Simulation summary

compound; symmetry; system; theory; result; observed
IrZr; P21/m; -; HISS; density of states within about 0.4 eV of the Fermi level 0.295 states/eV per atom; -
rocksalt BaO; -; -; SevenNet-0 (machine-learned potential); bulk modulus 69 GPa; bulk modulus = 75.4 GPa
diamond-cubic Ge; Fd-3m; Ru substituting for Ge, 1 in 54; r²SCAN; substitution energy 1.24 eV; -
RuSrSb2; P4/nmm; (100)-oriented surface, 6.5 Å film; r2SCAN+D3(BJ)-ATM; work function 3.50 eV; -
AlLaSi2; P-3m1; (11-20)-oriented surface, 8.3 Å film; r²SCAN; work function 3.47 eV; -
Ir7Nb5; Pmm2; Ir-site Ag (site 5 of 5), 1 in 14; HSE06; substitution energy 1.99 eV; -
Pd2Mo3N; P4132; (001)-oriented surface, 6.8 Å film; GGA-PBEsol; work function 4.49 eV; -
GeSb2Te4; R-3m; (10-11) surface, 7.3 Å film; GGA-PBEsol; surface energy 0.34 J/m²; -
Zn6MgSe7; R3m; neutral vacant Se site (site 2 of 7), 42-atom cell; TM; "theoretical widest gap near the Fermi level 1.555 eV; theoretical gap between filled and empty levels 1.555 eV"; -
Ga4N2PAs; Cm; (010)-oriented surface, 5.3 Å film; r2SCAN+D4; ionization potential 5.44 eV; -
Na3BrI2; Immm; neutral vacant Na site (site 2 of 2), 30-atom cell; r²SCAN; "mean outward shift of the defect site's first shell of neighbours 0.041 Å; largest shift of a host atom 0.181 Å"; -
NiRuSc2; Fm-3m; Sc-site Zr, 1 in 16; HSE06; density of states within about 0.4 eV of the Fermi level 0.363 states/eV per atom; -
rutile IrO2; -; (100)-oriented surface, 11.2 Å film; GGA-PBEsol; density of states within about 0.2 eV of the Fermi level 0.800 states/eV per atom; -
PdPt2Fe3; P2/m; -; r²SCAN; net magnetic moment 1.74 μB per atom; -
CoCaBaN2; C2/m; -; LDA; "density of states within about 0.4 eV of the Fermi level 0.632 states/eV per atom; spin polarisation near the Fermi level -27.50 %; largest spin moment on one atom 0.651 μB"; -
CuNi2Y; R-3m; -; GGA-PBEsol; lowest optical phonon at the zone centre (negative if imaginary) 95.06 cm⁻¹; -